DFT results

Q: What does PBE give for Mg2ZnO3 in Immm (+1% biaxial strain in the (010) plane)?
A: The distance from oxygen to the furthest atom in its first coordination sphere is 2.194 Å and the lattice strain perpendicular to the (010) planes is -0.824 %.

Task: estimate the PBE result for YbTiWO6 in P4mm (remark: doubtful: it includes the strain energy of another functional's geometry).
Answer: formation energy per atom -2.7 eV per atom

When Ba2BiTaO6 (R-3) is measured, the band gap is 3.2 eV (film, 40 nm, optical absorption).
Task: estimate the HSE06@PBE result for cubic Ba2BiTaO6 in Fm-3m (+1% uniaxial strain along [111]).
Answer: theoretical lowest direct bandgap 3.730 eV

Q: What does EAM (force field) give for W$_{3}$Re in Immm (+3% [001] uniaxial strain)?
A: The cell volume per atom is 15 Å³/atom.

Task: estimate the PET-OMat-S (machine-learned potential) result for IrCo$_{6}$ in Cmcm.
Answer: cell volume per atom 12 Å³/atom

Task: estimate the PET-OMat-S (machine-learned potential) result for Ag2FeO2 in R-3m (remark: doubtful: it relaxed to a cell whose proportions differ from the given one's by over 8%).
Answer: cell volume per atom 12 Å³/atom

Task: estimate the PBE result for ordered Ga$_{0.5}$Al$_{0.5}$P$_{0.5}$Sb$_{0.5}$ in Pmm2 (remark: doubtful: the gap is so narrow that the bands may be inverted).
Answer: m$_{e}$* 0.15 mₑ

Task: estimate the r2SCAN+rVV10 result for InAuB$_{2}$C$_{2}$ in P$\bar{3}$m1 (remark: doubtful: it relaxed to a cell whose proportions differ from the given one's by over 8%).
Answer: formation energy per atom 0.4 eV per atom